Computed values

Crystal & Space group & Case & Theory & Remark & Result & expt. \\
\hline
Ca5Ga2N4 & Cmce & - & r2SCAN meta-GGA & - & transparency bandwidth above the lowest plasmon energy 0.43 eV; spectral width of the hyperbolic region 1.05 eV; CIELAB chroma 5; perceptual lightness L* 55; a* (+ red, − green) 1; b* value -5 & - \\
matlockite-type lead fluorobromide & - & - & r2SCAN meta-GGA & - & r2SCAN-calculated ε_inf 4.98 & - \\
Na5CuO2Te & P4/mmm, tetragonal & - & GGA-PBEsol & - & E_f -1.07 eV atom⁻¹ & - \\
KCO3 (potassium peroxydicarbonate) & P-1, triclinic & - & HSE06 hybrid DFT & - & theoretical electronic band gap 6.69 eV & - \\
Li2TiBr6 & P-31m & gap: HSE06, wavelength: 589, thickness: 500 & r2SCAN+rVV10 with independent particles and HSE06's gap, at long wavelengths & - & static refractive index in the independent-particle approximation 2.16; static birefringence Δn (IPA) 0.008 & - \\
Lu2Ir2Al & Immm, orthorhombic & - & r2SCAN+rVV10 & - & largest plasma energy ħω_p along any direction 5.43 eV; range of the plasma energy ħω_p over all directions (highest minus lowest) 2.59 eV & - \\
CaGa2Ge2O8 & P21/c, monoclinic & - & r2SCAN meta-GGA & - & conduction-band effective mass 0.42 m0 & - \\
K2LiCrF6 & Fm-3m & - & r2SCAN+U & - & calculated density 3.33 g/cc; formation energy ΔEcp relative to the most competing phases -51 meV atom⁻¹ & - \\
BiTeCl (bismuth tellurochloride) & P63mc, hexagonal & - & r2SCAN+rVV10 & - & calculated density 6.23 g/cc; formation energy ΔEcp relative to the most competing phases -27 meV atom⁻¹; energy of cohesion 2.84 eV atom⁻¹ & - \\
Ba2NCl & R-3m, rhombohedral & - & HSE06 hybrid DFT & - & theoretical min. direct gap 1.94 eV & - \\
Na3In5Si8O24 & C2, monoclinic & - & r2SCAN+rVV10 & - & theoretical electronic band gap 2.18 eV & - \\
SrMg4Zn & Cmcm, orthorhombic & - & GGA-PBEsol & - & 300 K nanowire resistivity for a square cross section 8 nm on a side 16.6 μΩ-cm & - \\
BiNbS2 & P63/mmc, hexagonal & - & r2SCAN meta-GGA & - & atomic volume 21.8 Å^3/atom & - \\
Ti2O3(TeO3) & P21, monoclinic & - & r2SCAN+D4 & without LO-TO splitting & highest-frequency Γ mode without LO–TO splitting 824 1/cm & - \\
Li5Si2 & R-3m, rhombohedral & - & anisotropic Eliashberg theory in r2SCAN & - & anisotropic Migdal–Eliashberg critical temperature Tc calculated with r²SCAN 0.0 K & - \\
Rb2Pd3Te4 & Fddd & - & HSE06 hybrid DFT & - & theoretical min. direct gap 1.22 eV & - \\
LiGa2Al2 & I4/mmm, tetragonal & compare: mixture & BEEF-vdW & - & energy of formation ΔEf at the BEEF-vdW level -0.103 eV atom⁻¹; formation energy uncertainty from the BEEF-vdW ensemble 0.035 eV atom⁻¹; spread in the energy relative to the mixture of competing phases 25 meV atom⁻¹; proportion of ensemble members predicting it to be more stable than the competing-phase mixture 12 % & - \\
B2SO6 & I-42d, tetragonal & - & r2SCAN+rVV10 & - & frequency of the lowest-lying optical mode 113 1/cm; frequency of the highest optical mode at the Γ point (LO–TO splitting included) 1375 1/cm; total width Δω of the hyperbolic spectral ranges 548 1/cm; ω_min of the polar optical modes 252 1/cm & - \\
K3BP2 & C2/c, monoclinic & - & r2SCAN+rVV10 & - & atomic volume 28.3 Å^3/atom & volume 29.20 Å³/atom (diffraction) \\
LiMnSb & F-43m, cubic & - & r2SCAN+rVV10 & - & atomic volume 22.1 Å^3/atom & - \\
WO2Br2 (tungsten dioxydibromide) & Cc, monoclinic & - & HSE06 hybrid DFT & - & theoretical min. direct gap 2.08 eV & - \\
Rb2CuPdCl5 & P4/mmm, tetragonal & - & r2SCAN meta-GGA & - & conduction-band effective mass 0.54 m0 & - \\
Sr2H2IBr & P4mm, tetragonal & - & r2SCAN+rVV10 & - & theoretical min. direct gap 3.96 eV & - \\
SrPb3Ti4O12 & I4mm, tetragonal & temperature: 300, bands: hse06, carriers: holes, doping: 19 & phonons at Γ and the response to a field (r2SCAN) & - & total (electronic + ionic) dielectric constant passed to AMSET 40.1; effective polar optical phonon energy 62 meV & - \\